formula; space group; system; method; remark; result; measured
W4S7Se; P3m1, no. 156; -3% strain along the [11-20] axis, no transverse cell relaxation; optB88-vdW; doubtful; average electron effective mass 0.55 m_e; -
LaAg2; P6/mmm, no. 191; -; DFT-LDA; without LO-TO splitting; highest phonon wavenumber at q = 0 (without LO–TO splitting) 160 1/cm; -
RbLiSe2; P63/mmc; -; PET-OMat-S (machine-learned potential); -; E_f -0.72 eV atom⁻¹; -
SnSiO4; Cmmm, no. 65; +6.75% shear, axes [001] and [010]; GW (G0W0 from PBE); -; theoretical lowest direct band-gap energy E_dir 4.253 eV; -
Sc2O3; Fdd2; -; MACE-MPA-0 (machine-learned potential); -; average volume per atom 11.3 Å3/atom; Sc2O3 (Ia-3): volume 11.96 Å³/atom (diffraction)
Hf3ZrO8; P1, no. 1; -; DFT (PBE); -; average electron effective mass 1.95 m_e; -
GeO2; Pccn; -; DFT (PBEsol); -; average volume per atom 16.1 Å3/atom; GeO2 (P42/mnm): volume 9.21 Å³/atom (diffraction)
CuAlCr4S8; F-43m, no. 216; +2% strain applied along the [111] axis; DFT (PBE); -; average volume per atom 17.8 Å3/atom; -
V2Nb3Ta2C7; R3m, no. 160; -2% strain applied along the [0001] axis; r2SCAN meta-GGA; -; "unit-cell edge length a 3.134 Å; cell length c 51.83 Å; crystallographic density D_x 9.339 g cm⁻³; average distance from each atom to its closest neighbor 2.173 Å; shortest center-to-vertex distance in the Nb coordination polyhedron 2.194 Å; longest Nb bond length in the first coordination shell 2.247 Å"; -
HfZr3O8; P1, no. 1; -1.5% strain applied along the [001] axis; DFT (PBE); -; "strain-induced change in total energy 1.799 meV/atom; axial stress under uniaxial loading (tensile positive) -2.836 GPa"; -
GeTe; Pnma, no. 62; -; rVV10; -; average volume per atom 29.1 Å3/atom; GeTe (Fm-3m): volume 26.81 Å³/atom (diffraction)
Hf2TiNbN4; Imma, no. 74; Imma configuration, 46% heteroatomic pairs; DFT (PBE); -; "DOS within ~0.4 eV of E_F 0.377 states/eV per atom; total-energy difference E − E(ordered P2/m) 0.489 meV/atom"; -
TaV2CN2; Amm2, no. 38; under biaxial strain of -2.4% in the (001) plane; r2SCAN meta-GGA; -; "DOS within ~0.2 eV of E_F 0.559 states/eV per atom; strain-induced change in total energy 28.11 meV/atom; average of the two in-plane principal stresses (tension taken as positive) -20.04 GPa"; -
GaInN2; R-3m, no. 166; -; DFT (PBEsol); -; average electron effective mass 0.28 m_e; -
MoSeTe; -; isolated sheet, +3% uniaxial strain along the shortest lattice vector; PET-OMAD-S (machine-learned potential); -; frequency of the lowest Γ-point optical mode (negative values denote imaginary frequencies) 134.4 1/cm; -
MgVO3; Pm-3m; -; CHGNet 0.3.0 (machine-learned potential); -; frequency of the lowest Γ-point optical mode (negative values denote imaginary frequencies) -303.8 1/cm; -
CaF2; Fm-3m; +0.75% uniaxial strain along [110]; PBE0@PBE; -; theoretical energy gap 10.20 eV; unstrained CaF2 (Fm-3m): band gap 12.1 eV
CsGeI3; Pnma, no. 62; -; r2SCAN meta-GGA; doubtful; total energy with respect to the P4/mbm structure -4.53 meV/atom; -
VCo2NiSi2; Pmc21; +2.4% biaxial strain in the (001) plane, other dimensions held; DFT-LDA; -; net spin moment 0.35 μB per atom; -
Ru2CoSn; Pm-3m, no. 221; -; optB88-vdW; -; "DOS within ~0.4 eV of E_F 1.323 states/eV per atom; spin polarization near the Fermi level -21.05 %; largest on-site spin moment 1.917 μ_B"; -
MnFe2Ni9; P-3m1, no. 164; under biaxial strain of +1.5% in the (0001) plane; DFT (PBE); -; net spin moment 1.22 μB per atom; -
Ga5PAs4; Cm; -; WC; -; theoretical lowest direct band-gap energy E_dir 0.574 eV; Ga5PAs4 (alloy, F-43m): band gap 1.62 eV (300 K)
MnSe; I-4m2, no. 119; +2% biaxial (110) strain at constant perpendicular cell length; HSE06 hybrid DFT; -; largest on-site spin moment 4.364 μ_B; -
HfTi3O8; C222, no. 21; under biaxial strain of -3% in the (001) plane; GW (G0W0 from PBEsol); -; theoretical energy gap 3.76 eV; -